Simulation summary

[HSEsol] c-boron nitride: calculated smallest valence-to-conduction band separation at the same k-point = 10.65 eV [observed: BN (hexagonal (layered), P63/mmc): smallest direct gap 6.42 eV (film, 300 K, photocurrent excitation spectroscopy)]
[r2SCAN+D3] hcp magnesium (remark: the same as without the splitting, since it has no polar mode): highest zone-center phonon frequency with LO-TO splitting = 275 cm-1